Crystal  Space group  Case  Method  Result  expt.
In6GaAs7  #119  Hg(In) (site 1 of 3), 1 in 12  r²SCAN  cell length a 4.255 angstrom; unit cell dimension c 42.69 angstrom; avg. dopant–NN distance (4 neighbors) 2.637 angstrom; per-atom volume change ΔV/V0 -0.137 %  -
Cr3Si-type Mo3Sn  -  W(Sn), 1 in 8  r²SCAN  cell length a 5.089 angstrom; avg. dopant–NN distance (12 neighbors) 2.804 angstrom; per-atom volume change ΔV/V0 -0.264 %  -
MoO3-II  -  Zn(Mo), 25% Zn  r2SCAN+rVV10  cell length a 3.935 angstrom; unit-cell parameter b 3.673 angstrom; unit cell dimension c 7.175 angstrom; avg. dopant–NN distance (4 neighbors) 2.011 angstrom; per-atom volume change ΔV/V0 0.900 %  -
Sn4SSe7  -  Bi(Se) (site 7 of 7) in a sheet, 1 in 21  r²SCAN  cell length a 3.797 angstrom; unit-cell parameter b 13.31 angstrom; thickness d from the bottommost to the topmost atom 3.685 angstrom; avg. dopant–NN distance (3 neighbors) 2.999 angstrom; relative variation of the area per atom 0.198 %  -
SrCF  C2/m  N substituting for C, 1 in 8  r²SCAN  cell length a 7.197 angstrom; unit-cell parameter b 4.078 angstrom; unit cell dimension c 7.149 angstrom; mean distance between the dopant and the closest atom 1.201 angstrom; per-atom volume change ΔV/V0 -1.659 %  -
BSiPN4  #146  -  r²SCAN  cell length a 4.579 angstrom; unit cell dimension c 13.55 angstrom  -
PtS  #84  Al(Pt) (site 3 of 3), 1 in 16  r²SCAN  cell length a 6.457 angstrom; unit cell dimension c 6.640 angstrom; avg. dopant–NN distance (4 neighbors) 2.435 angstrom; per-atom volume change ΔV/V0 0.587 %  -
scheelite-type SrMoO4  -  Ti(Mo), 1 in 4  r²SCAN  cell length a 5.419 angstrom; unit cell dimension c 12.01 angstrom; avg. dopant–NN distance (4 neighbors) 1.836 angstrom; per-atom volume change ΔV/V0 0.503 %  -
chalcopyrite CdGeAs2  #122  -  r²SCAN  cell length a 5.991 angstrom; unit cell dimension c 11.28 angstrom  a = 5.943, c = 11.216 Å (298 K, X-ray diffraction)
InGa4Al3Se8  #156  Ge(Al) (site 1 of 3), 1 in 12  r2SCAN+D3(BJ)  cell length a 3.789 angstrom; unit cell dimension c 32.62 angstrom; avg. dopant–NN distance (4 neighbors) 2.550 angstrom; per-atom volume change ΔV/V0 0.342 %  -
Pt5Pd3  #166  -  GGA-PBEsol  cell length a 5.506 angstrom; unit cell dimension c 13.53 angstrom  -
Ti2Pt9Pd  #123  Co(Pt) (site 3 of 4), 1 in 18  r²SCAN  cell length a 3.903 angstrom; unit cell dimension c 11.78 angstrom; avg. dopant–NN distance (12 neighbors) 2.716 angstrom; per-atom volume change ΔV/V0 -0.890 %  -
In2Ga3Al2P7  R3m  Ge substituting for Al (site 1 of 2), 25% Ge  r²SCAN  cell length a 3.976 angstrom; unit cell dimension c 67.41 angstrom; avg. dopant–NN distance (4 neighbors) 2.373 angstrom; per-atom volume change ΔV/V0 0.528 %  -
LuFe2Si2  #139  -  GGA-PBEsol  cell length a 3.866 angstrom; unit cell dimension c 9.369 angstrom; mass per unit volume 8.129 g/cc; mean NN distance 2.385 angstrom; minimum interatomic distance 2.232 angstrom  a = 3.875, c = 9.869 Å (powder X-ray diffraction)
Zr2Fe3Si  P63/mmc  Hf substituting for Zr, 8.33% Hf  GGA-PBEsol  cell length a 4.920 angstrom; unit cell dimension c 7.920 angstrom; avg. dopant–NN distance (16 neighbors) 2.895 angstrom; per-atom volume change ΔV/V0 -0.116 %  -
GaAl3As4  P3m1  -  r²SCAN  cell length a 4.003 angstrom; unit cell dimension c 26.35 angstrom  -
wolframite-type MgMoO4  -  Ta(Mo), 1 in 4  r²SCAN  cell length a 4.681 angstrom; unit-cell parameter b 5.717 angstrom; unit cell dimension c 4.934 angstrom; avg. dopant–NN distance (4 neighbors) 1.923 angstrom; per-atom volume change ΔV/V0 1.313 %  -
B6P3AsSb2  #8  -  r²SCAN  cell length a 11.25 angstrom; unit-cell parameter b 3.400 angstrom; unit cell dimension c 9.675 angstrom  -
Mg5Pd4Sn  #123  In(Mg) (site 3 of 3), 1 in 20  r²SCAN  cell length a 3.138 angstrom; unit cell dimension c 17.72 angstrom; avg. dopant–NN distance (4 neighbors) 2.740 angstrom; per-atom volume change ΔV/V0 0.890 %  -
Mg3Cd5Te8  #6  Bi(Te) (site 4 of 8), 1 in 16  r²SCAN  cell length a 7.960 angstrom; unit-cell parameter b 4.616 angstrom; unit cell dimension c 15.41 angstrom; avg. dopant–NN distance (4 neighbors) 2.870 angstrom; per-atom volume change ΔV/V0 0.491 %  -
TaSn3S4Se4  #6  As(Se) (site 1 of 3), 1 in 8  r2SCAN+D3(BJ)  cell length a 6.070 angstrom; unit-cell parameter b 7.516 angstrom; unit cell dimension c 6.467 angstrom; avg. dopant–NN distance (3 neighbors) 2.647 angstrom; per-atom volume change ΔV/V0 0.203 %  -
SrZrPI  #160  Na(Sr), 1 in 7  r²SCAN  cell length a 4.071 angstrom; unit cell dimension c 22.87 angstrom; avg. dopant–NN distance (3 neighbors) 2.852 angstrom; per-atom volume change ΔV/V0 -0.958 %  -
BaSi2  #212  Ta(Ba), 12.5% Ta  r²SCAN  cell length a 6.620 angstrom; avg. dopant–NN distance (8 neighbors) 2.916 angstrom; per-atom volume change ΔV/V0 -5.216 %  -
Y2Pt3ZnCd2  #8  -  r²SCAN  cell length a 8.002 angstrom; unit-cell parameter b 4.611 angstrom; unit cell dimension c 8.713 angstrom; mass per unit volume 10.88 g/cc; mean NN distance 2.762 angstrom; avg. distance from Zn to its 11 NNs 2.929 angstrom  -